We ran revPBE on Ca$_{3}$SiS (space group #156) and found that its volume is 30.9 Å³/atom.
When zinc-blende ZnS (+2.4% uniaxial strain along [111]) is calculated with GGA-PBEsol, the volume is 19.5 Å³/atom. Measurements on unstrained ZnS (F-43m) find a volume of 19.78 Å³/atom (diffraction).
When W4S7Te (space group Cm) is calculated with GFN1-xTB (tight binding), the volume is 17.4 Å³/atom.
When wurtzite indium nitride is calculated with PBE+D3(BJ), the volume is 15.8 Å³/atom. Measurements on it find a volume of 15.39 Å³/atom (diffraction).
When rock-salt hafnium nitride (space group #225) (-1.5% biaxial strain in the (001) plane) is calculated with SCAN, the volume is 11.1 Å³/atom. As measured, unstrained HfN (Fm-3m) has a volume of 11.53 Å³/atom (diffraction).
When WMoRu6 (space group P-6m2) is calculated with GGA-PBEsol, the volume is 13.8 Å³/atom.
When NbHf$_{3}$O$_{8}$ (space group #221) (at 4.5 GPa) is calculated with MACE-MPA-0 (machine-learned potential), the volume is 10.7 Å³/atom.
When NiPdCoFe (space group #47) is calculated with GGA-PBEsol, the volume is 11.8 Å³/atom.
When AlB$_{2}$N$_{3}$ (space group #8) is calculated with MACE-MPA-0 (machine-learned potential), the volume is 9.7 Å³/atom.
We ran r²SCAN on FeSi-type ruthenium monosilicide (space group #198) and found that its volume is 13.1 Å³/atom.
When ordered In$_{0.5}$Al$_{0.5}$BN$_{2}$ (space group #6) (+3% biaxial strain in the (010) plane) is calculated with GGA-PBE, the volume is 11.0 Å³/atom.
When ordered Al$_{0.25}$Ga$_{0.75}$P (space group #8) is calculated with PET-OMAD-S (machine-learned potential), the volume is 20.2 Å³/atom.